According to PBEsol, Eu2InN (space group Cmcm) has an energy to promote an f electron to empty band states (Hubbard-I limit) of 0.1 eV. At the r2SCAN level, ScNiIr (space group No. 74) shows a ΔEf of -0.73 eV per atom. According to PBE0, ZrF4 (space group No. 139) has a V/N of 14.2 Å³/atom. When ZrF4 (P42/m) is measured, the volume is 12.04 Å³/atom (293 K, diffraction). According to r2SCAN+rVV10, RbSnSb (space group No. 44) has a volumetric mass density of 4.89 g/cm^3, an energy relative to competing phases of 63 meV/atom and a cohesive energy per atom of 2.73 eV per atom. According to PBE, stumpflite (PtSb) has a volumetric mass density of 12.25 g/cm^3, an energy relative to competing phases of -11 meV/atom, a cohesive energy per atom of 4.52 eV per atom and an electronic DOS g(EF) of 0.49 per eV per atom. At the r2SCAN level, LuOs2Si2 (space group I4/mmm) shows a volumetric mass density of 12.48 g/cm^3, an energy relative to competing phases of -92 meV/atom, a cohesive energy per atom of 6.72 eV per atom and an electronic DOS g(EF) of 0.54 per eV per atom. According to optB86b-vdW, SbCl5·H2O (space group No. 1) has a ΔEf of -0.81 eV per atom. According to r2SCAN+rVV10, RuOF3 (space group No. 87) has a V/N of 12.4 Å³/atom. According to r2SCAN, Ca3Er4Rh2Po2 (space group No. 44) has a ΔEf of -0.82 eV per atom. According to PBE, Be2PO2F5 (space group P1) has a V/N of 23.1 Å³/atom. According to r2SCAN+U fit to orders, mean field, Mn2FeSbO6 (space group No. 146) (transition: Curie) has a mean-field Curie temperature from energy mapping of 395 K. At the r2SCAN level, Li3CaF5 (space group No. 71) shows a volumetric mass density of 2.76 g/cm^3, an energy relative to competing phases of 61 meV/atom and a cohesive energy per atom of 4.71 eV per atom. According to r2SCAN, V2WPN (space group Cmcm) has a ΔEf of -0.70 eV per atom. According to r2SCAN, Cu2MgO4 (space group P42/m) has a calculated band-gap energy of 0.89 eV. According to r2SCAN, LiRe2O6 (space group No. 136) has a calculated band-gap energy of 0.00 eV. According to r2SCAN, Mn2Ir2Al (space group I4/mmm) has a V/N of 13.9 Å³/atom. According to HSE06, LiTlSe2 (space group No. 122) has a calculated band-gap energy of 1.67 eV. According to PBEsol+DMFT at 600 K, KBaRuO4 (space group No. 12) (double counting: following, kelvin: 600) has a magnetic-ion share of the DMFT DOS at the gap edge where that share is smaller (0 if gapless or if a wide band sets the gap) of 0.0 %. At the PBE level, Li4OI2 (space group No. 139) shows a net magnetization of 0.00 μ_B/atom. According to r2SCAN, Pd3S4Cl2 (space group No. 12) has a V/N of 21.8 Å³/atom. At the HSEsol level, TlCu4S3 (space group No. 123) shows a net magnetization of 0.00 μ_B/atom. According to r2SCAN+rVV10, Ag2ZnSe2 (space group No. 4) has a calculated band-gap energy of 0.00 eV. At the r2SCAN level, SrAgPb (space group No. 187) shows a volumetric mass density of 7.77 g/cm^3, a cohesive energy per atom of 2.99 eV per atom and an electronic DOS g(EF) of 0.22 per eV per atom. At the HSE06 level, BaSrSn4As4 (space group P-3m1) shows a calculated band-gap energy of 0.22 eV.